RPBE gives L12 ScGa3 in Pm-3m (remark: not checked against measurements) a total EPC strength λ of 0.640, a transport lambda from the Eliashberg transport spectral function, 2∫α²_trF(ω)/ω dω of 0.642 and a logarithmically averaged phonon energy ħω_log of 15.0 meV. In experiments on it, the electron–phonon coupling constant is 0.45 (by McMillan's formula, inverted McMillan formula from Tc and the Debye temperature).

rev-vdW-DF2 gives CH3NC(CH3)NCH2 adsorbed on CoAl(110) exposing both Al and Co atoms (remark: this method missed its lab check) a chemisorption or physisorption energy (negative if bound) of -3.03 eV and a formation energy relative to CH4(g), NH3(g) and H2(g) of 3.11 eV.

r2SCAN+rVV10 predicts that one Kr atom in compacted amorphous SiO2 (in the ring of 8 Si and 8 O forming one cell's limiting constriction, whose centre lies 1.69 Å from the nearest atom of the undistorted network, shortest contact 2.60 Å for Kr···O) (remark: not checked against measurements; the glass is a bond-switching model) has an energy barrier for permeation from the gas phase to the highest saddle point on the most favourable path through the glass of 2.79 eV, a bottleneck energy of the easiest diffusion path through the glass, relative to the most stable site of 2.84 eV and a change in the permeation barrier due to zero-point motion of 0.02 eV.

rev-vdW-DF2 predicts that Cu(111) with one top-layer Cu atom replaced by Mn (remark: this method missed its lab check on pure metals) has a substitutional formation energy referenced to a free Mn atom and solid Cu of -3.39 eV and an E_seg (vs. equivalent site 4.1 Å deep, negative when this site is preferred) of 0.04 eV.

PBEsol gives one iridium atom adsorbed on the bare (0001) face of β-phase Si3N4 (remark: the same calculation in r2SCAN+rVV10 missed its lab check on barriers; the surface is metastable, as it has a lower form) an activation energy for adatom hopping along the easiest direction of 2.929 eV.

ωB97X-D3(BJ) gives the first-order saddle point along the gas-phase silylation pathway from SiCl4 + SiH2Cl2 to SiHCl2SiCl3 + HCl (singlet-state reaction) a length of the forming H–Cl bond of 1.64 Å and a Mayer bond order of the forming H-Cl bond of 0.33.

binary-encounter-Bethe (BEB) theory on Hartree-Fock orbitals with an ωB97M-V threshold predicts that gaseous CF3OO (name: trifluoromethylperoxyl radical) (remark: not checked against measurements) has a total electron-impact ionization cross section Q_ion(200 eV) of 6.07 Å², a total electron-impact ionization cross section Q_ion(500 eV) of 4.12 Å² and a total electron-impact ionization cross section Q_ion(1000 eV) of 2.65 Å².

LAK on r2SCAN geometries predicts that a Ga atom (bonded to 4 O; 2.82 Å from the defect) at interstitial H (charge +1; as a hydroxyl; nearest metals Ga at 2.3 Å, Zn at 2.4 Å, Ga at 2.8 Å, In at 3.1 Å and Zn at 3.2 Å) in a-In–Ga–Zn–O with cation ratio In:Ga:Zn = 4:2:3 (remark: such values missed their lab check; a learned potential made the glass) has a C_Q (e²qQ/h) of ⁷¹Ga of 18.1 MHz.

harmonic transition-state theory on r2SCAN+rVV10//rev-vdW-DF2 predicts that CCC(ads) → C2(ads) + C(ads) on mixed-terminated (Al/Rh) RhAl(110) (remark: the same calculation in rev-vdW-DF2 missed its lab check on barriers) has a log10 of the rate constant of the forward reaction in s⁻¹ at 200 °C of -1.0, a log10 of the rate constant of the forward reaction in s⁻¹ at 300 °C of 1.5, a log10 of the rate constant of the forward reaction in s⁻¹ at 400 °C of 3.2 and a base-10 logarithm of the per-site reverse rate constant in s⁻¹ at 300 °C and unit coverages of 0.5.

harmonic transition-state theory on RPBE//rev-vdW-DF2 gives cleavage of iodine from surface-bound SiH2I2, with SiH2I and I both staying adsorbed, on tetragonal MoSi2(112) terminated by silicon (remark: the reactant is unbound in this method, so this means little) a log10 of the rate constant of the forward reaction in s⁻¹ at 200 °C of 10.5, a log10 of the rate constant of the forward reaction in s⁻¹ at 300 °C of 10.8 and a log10 of the rate constant of the forward reaction in s⁻¹ at 400 °C of 11.0.

r²SCAN gives an O vacancy holding one H in amorphous Ga-Zn oxide (Ga:Zn = 5:1) (charge state 0, H bonded to Ga (1.54 Å) and Zn (2.23 Å), closest O 2.63 Å away from H) (remark: a learned potential made the glass) a Bader charge on H of -0.37 e.

PBEsol ΔSCF on r2SCAN+rVV10 geometries predicts that an I atom (bonded to 2 Ru of the surface) of reacted SiH2I2 (split into SiH (on Ru), H (on Ru), I (on Ru) and I (on Al and Ru)) on bare RuAl(110) (coverage 1.00 per nm²) (remark: its lab check passed, but had no case like this; other products may be lower) has an I 3d5/2 binding energy (referenced to the Fermi level, calibrated to one measured line) of 619.68 eV.

ωB97M-V//ωB97X-D3(BJ) predicts that the gas-phase dissociation InMe2Br⁻ → InMe2 + Br⁻ (remark: not checked against measurements) has a ΔE of dissociation at 0 K of 1.41 eV.

LAK on r2SCAN geometries predicts that an O atom (bonded to 1 In, 2 Ga and 1 Zn; 3.49 Å from the defect) at interstitial H (charge -1; as a hydroxyl; nearest metals Zn at 2.2 Å, In at 2.6 Å, Ga at 2.6 Å, In at 2.7 Å and In at 2.8 Å) in amorphous InGaZnO4 cooled from the melt at 3 K/ps (remark: such values missed their lab check; a learned potential made the glass; metals trap two of the electrons, and in HSE06 such forms are almost never as stable as charge +1; includes a lasting rearrangement of the glass; the sign means little, as η is near 1) has a C_Q(¹⁷O) of 3.05 MHz.

PBE0-D3(BJ)//ωB97X-D3(BJ) predicts that InOI → InI + O (gas phase) (remark: not checked against measurements) has a BDE at 0 K of 2.21 eV.

PBEsol ΔSCF on r2SCAN+rVV10 geometries predicts that a surface Ni atom (bonded to 12 Ni; 2.0 Å below the surface's top heavy atom; one of 16 alike) of clean Ni(111) (remark: its calibration, in a metal, may not carry over; about the mean of a spin-split line) has a Ni 2p3/2 binding energy (referenced to the Fermi level, calibrated to one measured line) of 852.06 eV.

transition-state theory on optB88-vdW//r2SCAN+rVV10 predicts that the reaction SiCl4 → SiCl3* + Cl* on Ge(100)-p(2×2) (bare surface, buckled dimers) (1.28 nm² surface unit cell, gas-phase pressure of 10 Pa) (remark: r2SCAN+rVV10 missed its lab check on sticking probabilities; a lower path may exist; with estimated vibrations) has an Arrhenius parameter Ea for the rate constant from the adsorbed state at 250 °C of 0.54 eV, a log10[k(250 °C)/s⁻¹] for the adsorbed precursor state reacting of 7.9, a log10 of the rate constant of the reverse reaction in s⁻¹ at 250 °C of -2.3 and a log10 of forward reaction events per site per second at 250 °C, disregarding the reverse reaction of 0.5.

r2SCAN-D4//PBE0-D3(BJ) gives the gas-phase reaction Sr(dmap)2 + H2O → Sr(OH)(dmap) + Hdmap (dmap: 1-dimethylamino-2-propoxo) (remark: not checked against measurements; the saddle lies below the separated products; the reactants first form a complex; the barrier from the reactants' complex may be much higher) a one-step activation enthalpy at 298 K relative to the separated reactants of -97.1 kJ mol⁻¹.

HSE06 gives the P21/c monoclinic phase of Hf0.75Zr0.25O2 with Ba dopants at 3.12% of cation sites and charge-neutralizing O vacancies at 1.56% of sites (zero stress, one Hf23Zr8BaO63 special quasirandom structure (SQS)) (remark: not checked against measurements) a shortest lattice parameter of the pseudocubic cell of 5.137 Å, an intermediate-length cell edge in the pseudocubic setting of 5.209 Å and a longest pseudocubic axis of 5.315 Å.

HSE06 gives substitutional Cd in c-silicon (most stable geometry for each charge state) (remark: the spin is unsure) a Fermi level above EV at which the stable charge state changes between 0 and -1, for a hydrostatic volume change of -1.5% of 0.483 eV, a Fermi level above EV at which the stable charge state changes between 0 and -1, for a hydrostatic volume change of +1.5% of 0.492 eV, an ε(0/-1) − E_VBM at -2% (001) biaxial strain, lowest-energy orientation of 0.453 eV, an ε(0/-1) − E_VBM at +2% (001) biaxial strain, lowest-energy orientation of 0.322 eV, a (0/-1) charge transition level above the VBM at -1% strain under uniaxial stress along [110], most favorable defect orientation of 0.395 eV and a (0/-1) charge transition level above the VBM at +1% strain under uniaxial stress along [110], most favorable defect orientation of 0.478 eV.

r2SCAN-D4/SMD//B3LYP-D4 gives the aqueous cleavage of the B-O bond of [B(OH)F2-OSiH3]⁻ (a cluster model of borosilicate glass) by H3PO4 (3 additional explicit water molecules, 1 M etchant, dissociative pathway) (remark: this method missed its lab check; rough, as its top isn't a saddle) an overall free-energy barrier ΔG‡ (25 °C, largest climb from the reactants or any earlier minimum) of 51.0 kJ mol⁻¹ and a log10 of the reaction rate per bond in 1/s from the Eyring equation at 25 °C with 1 M etchant of 3.9.

HSE06 predicts that interstitial hydrogen near the SiO2-on-Si0.75Ge0.25(001) interface, Si0.75Ge0.25 strained to Si (3.9 Å into Si0.75Ge0.25 from interface 2, Si coordination 2 (charge +1) and 1 (charge -1)) (remark: one site in one model; this method missed its lab check; includes rebonding) has a ΔQ (+1/-1) of 5.7 amu^½ Å.

TASK on r2SCAN geometries gives the (0001) I1 intrinsic stacking fault in ZnO (zinc oxide) in P6_3mc (periodic images 50 Å apart) (remark: not checked against measurements) a theoretical narrowing of the energy gap Eg of 0.030 eV, a valence band maximum relative to that of the perfect crystal of 0.016 eV and a conduction band offset relative to the perfect crystal (positive upward) of -0.014 eV.

TASK on r2SCAN+rVV10 geometries predicts that the 2H polytype of WS2 (P63/mmc) with arsenic replacing 6.25% of the sulfur (2.3×10²¹ dopant atoms per cm³) (bulk layered structure, periodically repeated neutral impurities, r2SCAN+rVV10 lattice of the pure host, spin-orbit coupling not included) (remark: not checked against measurements) has a valence band maximum minus Fermi energy for the pristine crystal with an equal number of holes in the rigid-band picture of 0.754 eV and a DOS at the Fermi level in the rigid-band approximation (undoped host, same hole density) of 9.5e+21 per eV per cm³.